r2SCAN meta-GGA predicts that HfPd2In (P4/mmm) ((001)-plane biaxial strain: -0.8%) has a lattice strain perpendicular to the (001) planes of 0.976 %.
vdW-DF2 predicts that MnAg6Pt2 (Immm) (spin-unpolarized) has a calculated energy band gap of 0.00 eV.
rVV10 predicts that C10H8 (P2_1/c) (pressurized to 1 GPa) has a calculated energy band gap of 2.83 eV. Measurements on C10H8 (P21/c) at ambient pressure find an optical gap of 3.9 eV (lowest singlet exciton).
r2SCAN-L gives Pd2Pt7AuAg (Cm) a D(E) averaged from about 0.4 eV below to about 0.4 eV above EF of 1.288 states/eV per atom.
r2SCAN+rVV10 predicts that Lu2Co3NiSi4 (Ibam) (Ibam order with 50% unlike pairs) (remark: doubtful: it includes the strain energy of another functional's geometry) has a configurational energy (C222 ordering taken as zero) of 1.398 meV/atom.
SCAN gives AgSn (Cmmm) a V/N of 23.6 Å³ per atom.
HSE06 hybrid DFT predicts that MgAg2MnO4 (P2/m) ((001)-plane biaxial strain: -2.25%) has a calculated energy band gap of 1.51 eV.
SOGGA11 predicts that HfTeHI (R3m) (+2.25% [1-100]/[0001] shear strain) has a directionally averaged hole effective mass (harmonic mean) of 0.617 m0.
r2SCAN+D3(BJ) gives C8H10ClN3O (P-1) (pressurized to 1 GPa) a d_max from N to its first coordination shell of 1.346 Å and a relative volume change of -6.017 %.
DFT (PBEsol) gives BaTiP2 (Cmcm) a V/N of 23.1 Å³ per atom.
r2SCAN meta-GGA predicts that CrAu5 (C2/m) has a magnetic moment per atom of 0.00 μ_B/atom.
evGW@r2SCAN predicts that α-Na2CO3 ((0001)-plane biaxial strain: -0.5%) has a calculated energy band gap of 7.23 eV.
PET-OMat-S (machine-learned potential) predicts that LuScTl2Se4 (P2/m) has a formation energy per atom of -1.31 eV/atom.
DFT (PBEsol) gives Li8Cu (I4/mmm) ((100)-plane biaxial strain: -2%) a V/N of 17.0 Å³ per atom.
DFT (PBEsol) predicts that B2 IrAl (Pm-3m) (-0.75% biaxial strain in the (111) plane) has a D(E) averaged from about 0.2 eV below to about 0.2 eV above EF of 0.306 states/eV per atom, a strain energy of 2.300 meV/atom and an average in-plane stress (tensile positive) of -3.703 GPa.
SevenNet-l3i5 (machine-learned potential) gives MgSb2O6 (P-31m) a K0 of 112 GPa.
optPBE-vdW predicts that Pd3Ni7 (C2/m) has a magnetic moment per atom of 0.54 μ_B/atom.
r2SCAN meta-GGA predicts that layered perovskite Ca3Ti2O7 ((001)-plane biaxial strain: +0.75%) has a lattice constant a of 19.61 Å, a lattice parameter b of 5.457 Å, a c of 5.414 Å, a calculated density of 3.761 g cm⁻³, an average distance from each atom to its closest neighbor of 2.043 Å and a shortest bond length from O to its first coordination sphere of 1.933 Å. When Ca3Ti2O7 (Cmc21) is measured, a = 19.528 Å (single crystal, 300 K, synchrotron X-ray scattering, on the paper's own axes). When unstrained Ca3Ti2O7 (Cmc21) is measured, the density is 3.75 g/cm³ (annealed at 1200 C).
r2SCAN+D3(BJ) predicts that HfTe2 (P6_3mc) has a K0 of 26 GPa.
SevenNet-0 (machine-learned potential) gives InGa5Al2As8 (C2) (at 1.5 GPa) a V/N of 23.8 Å³ per atom.
DFT (PBEsol) predicts that coffinite (USiO4) has a maximum atom-resolved spin moment of 1.656 μ_B.
WC predicts that CoN (P6_3mc) (remark: doubtful: it includes the strain energy of another functional's geometry) has a formation energy per atom of 0.07 eV/atom.
WC gives CoRuCuAl2 (P4mm) (+1.8% [001]/[100] shear strain) a D(E) averaged from about 0.2 eV below to about 0.2 eV above EF of 0.713 states/eV per atom.
r2SCAN meta-GGA gives SrHfTeO6 (P312) an elastic stiffness constant C33 of 99.20 GPa, an elastic stiffness constant C44 of 40.96 GPa, a Poisson's ratio (Voigt–Reuss–Hill average) of 0.295, a longitudinal wave velocity of the polycrystalline aggregate of 5.132 km s⁻¹, an aggregate shear-wave velocity VS of 2.769 km s⁻¹ and a Debye temperature (elastic) of 375.6 K.
DFT (PBEsol) predicts that ordered Hf3Al0.5Ga0.5N (Amm2) has a formation energy per atom of -1.10 eV/atom.
HSE06 hybrid DFT predicts that AuSnP (C2) (remark: doubtful: it includes the strain energy of another functional's geometry) has a formation energy per atom of -0.10 eV/atom.
r2SCAN meta-GGA predicts that Ca2SbH (P4/nmm) has an elastic stiffness constant C13 of 16.35 GPa, an elastic stiffness constant C33 of 119.4 GPa, an elastic stiffness constant C44 of 26.16 GPa, a Poisson's ratio (Voigt–Reuss–Hill average) of 0.201, a longitudinal wave velocity of the polycrystalline aggregate of 4.944 km s⁻¹ and an aggregate shear-wave velocity VS of 3.025 km s⁻¹.
PET-OMat-S (machine-learned potential) predicts that ReRuIr4 (P2/m) (remark: without LO-TO splitting) has a highest phonon wavenumber at q = 0 (without LO–TO splitting) of 212 1/cm.
r2SCAN meta-GGA gives ordered Cd0.75Mg0.25S0.5Te0.5 (Pmm2) ((100)-plane biaxial strain: -1.6%) a me* of 0.15 m0.
SCAN predicts that Ta5Ni (Cmmm) (remark: doubtful: it includes the strain energy of another functional's geometry) has a formation energy per atom of -0.01 eV/atom.
HSE06+D3 gives HfPt2S2Se4 (P3m1) ((0001)-plane biaxial strain: -1.6%) a calculated energy band gap of 0.89 eV.
rev-vdW-DF2 gives ZnCN2 (R-3m) (+2% uniaxial deformation along [1-100], cell otherwise fixed) a strain energy of 1.880 meV/atom and a σ (uniaxial, tension positive) of 2.863 GPa.